hybrid DFT (HSE06) predicts that HgMg3Te4 in P-43m, No. 215 has an E_f of -0.85 eV per atom. DFT (r2SCAN) predicts that Co8Hf3Mn in R3m, No. 160 has a theoretical density of 11.10 g/cm3, a decomposition energy ΔEd (compound minus competing phases) of 12 meV per atom, an E_coh per atom of 5.28 eV per atom and a DOS at the Fermi level of 0.87 per eV per atom. hybrid DFT (HSE06) gives In5S6Tl in P21/m, No. 11 a calculated minimum direct band gap of 1.83 eV. hybrid DFT (HSE06) predicts that Ba2YAgO4 in P4/mmm has a calculated band gap of 3.17 eV. r2SCAN+U (on a learned potential's structures, which DFT didn't relax again where its forces were small, with any size correction from that potential's own relaxations) predicts that Ca2O8W3 in Cm, No. 8 (remark: here with no correction for the supercell's size) has an O vacancy migration barrier along the lowest-energy path of 1.50 eV. DFT (r2SCAN) gives the (11-20) surface of Zr2CoAl3 in R-3m a γ_surf of 1.95 J m⁻². DFT (r2SCAN) gives HfNTi3 (010) in C2/m, No. 12 a γ_surf of 1.85 J m⁻². DFT (PBEsol) gives CNTh2 in R-3m, No. 166 a bulk modulus K of 168 GPa. r2SCANh predicts that Cu16Zn8Sn7WS32 in Cm has an E_f of -0.59 eV per atom. DFT (r2SCAN) gives BPd4 (010) in C2/c, No. 15 a work function Φ of 4.44 eV. the RPA on formation and cohesion (on r2SCAN's orbitals) gives L21 GaIr2Mn a RPA atomization energy per atom of 5.38 eV per atom. DFT (r2SCAN) gives SnTe2Y3 in C2/c, No. 15 a theoretical density of 5.94 g/cm3, a decomposition energy ΔEd (compound minus competing phases) of -17 meV per atom, an E_coh per atom of 4.77 eV per atom and a DOS at the Fermi level of 0.32 per eV per atom. DFT (r2SCAN) predicts that C4Hf4Zr (001) in Cm, No. 8 has a γ_surf of 2.19 J m⁻². DFT (r2SCAN) predicts that an interstitial He atom (He(i)) in LaO4Pd2 in I41/a, No. 88 has a binding energy of a single interstitial He atom of -1.73 eV, a V(host + one He atom) − V(host) of 6.5 Å^3 and a total magnetic moment of the cell with one extra He atom relative to the pristine cell of 2.11 μ_B. r2SCAN+rVV10 gives Cd5Ga2Se8 in I-4m2 an E_f of -0.70 eV per atom. HSEsol gives Ni3Sb4Zr3 in I-43d, No. 220 an average volume per atom of 18.1 Å³ per atom. In experiments on Ni3Sb4Zr3 (I-43d), the volume is 18.60 Å³/atom (295 K, diffraction).